Computed values

Experiment gives unstrained VC (NaCl type, Fm-3m) a band gap of 0 eV (a metal, no gap). WC gives WC-type vanadium monocarbide (under biaxial strain of +1% in the (0001) plane) a theoretical band-gap energy of 0.0 eV.
When ZrO2 (P21/c) is measured, the band gap is 5.5 eV. revPBE gives polar orthorhombic zirconium oxide a theoretical band-gap energy of 4.0 eV.
r²SCAN+rVV10 gives TiZrHf₂O₈ [Amm2, no. 38] a theoretical band-gap energy of 3.2 eV.
Measurements on unstrained SiC (2H, P63mc) find a band gap of 3.2 eV. GW (G0W0@LDA) gives wurtzite silicon carbide (under biaxial strain of -1.5% in the (0001) plane) a theoretical band-gap energy of 3.0 eV.
HSE06 hybrid DFT predicts that HfSSe [P3m1] has a theoretical band-gap energy of 1.2 eV.
Measurements on CdTe (F-43m) find a band gap of 1.5 eV (sphalerite, at Γ). GW (G0W0@PBE) gives zinc-blende CdTe [F-43m] a theoretical band-gap energy of 1.4 eV.
DFT (PBE) gives WTiO₅ [Pmn2₁, no. 31] (under biaxial strain of -0.8% in the (001) plane) a theoretical band-gap energy of 1.1 eV.
DFT (PBE) gives Ni₂CaP₂ [I4/mmm, no. 139] (lattice parameters set to LaNi₂P₂ values) a theoretical band-gap energy of 0.0 eV.
HSE06@PBE gives cesium hexaiodostannate(IV) double perovskite (-0.75% axial strain in the [111] direction) a theoretical band-gap energy of 0.9 eV.
As measured, AlSb (F-43m) has a band gap of 1.65 eV (indirect). WC gives cubic aluminum antimonide a theoretical band-gap energy of 1.2 eV.
Experimentally, Mg0.25Zn0.75O (alloy, wurtzite, P63mc) has a band gap of 3.8 eV (film, 300 K, optical absorption). PBE0@PBE gives ordered Mg₀.₂₅Zn₀.₇₅O [Pm, no. 6] ([001]–[100] shear strain: +2.25%) a theoretical band-gap energy of 3.8 eV.
rev-vdW-DF2 predicts that Hg3In2S6 [P3m1] (+1% uniaxial strain along [11-20]) has a theoretical band-gap energy of 0.0 eV.
Measurements on MgGeO3 (Pbca) find an optical gap of 5.68 eV (polycrystal, 295 K, diffuse reflectance). HSE06@PBE gives MgGeO3 [C2/m] a theoretical band-gap energy of 4.5 eV.
In experiments on In0.5Ga0.5P (alloy, F-43m), the band gap is 1.98 eV. PBE+D3 predicts that CuAu-type In₀.₅Ga₀.₅P has a theoretical band-gap energy of 0.9 eV.
DFT (PBE) predicts that Al₂GaH₉ [P3̄m1, no. 164] has a theoretical band-gap energy of 0.0 eV.
revPBE gives Au₂Ag [Immm, no. 71] (under biaxial strain of -4.5% in the (001) plane) a theoretical band-gap energy of 0.0 eV.
DFT (PBEsol) predicts that SiGe3 [P3m1] has a theoretical band-gap energy of 0.2 eV.
HSE06@PBE gives ordered In₀.₇₅Ga₀.₂₅Se [P3m1, no. 156] a theoretical band-gap energy of 0.9 eV.
PW91 predicts that a sheet of NbSe2 (+1.5% uniaxial strain in its plane, at right angles to a shortest lattice vector, other dimensions held) has a theoretical band-gap energy of 0.0 eV.
PBE+D3(BJ) predicts that ordered Ga₀.₅Al₀.₅As [P3m1, no. 156] has a theoretical band-gap energy of 0.8 eV.
DFT (PBEsol) predicts that La5Pb3 [P63/mcm] (on the lattice of La5Sn3) has a theoretical band-gap energy of 0.0 eV.
GW (G0W0@PBE) gives Al₂YLaO₆ [Imm2, no. 44] a theoretical band-gap energy of 6.0 eV.
Experimentally, Mg0.5Zn0.5O (alloy, P63mc) has a band gap of 4.5 eV (film). PBE+D3(BJ) predicts that ordered Mg₀.₅Zn₀.₅O [P3m1, no. 156] (under biaxial strain of +1.6% in the (0001) plane) has a theoretical band-gap energy of 1.8 eV.
GW (G0W0@PBE) predicts that InSc₂YN₄ [P2/m, no. 10] has a theoretical band-gap energy of 1.6 eV.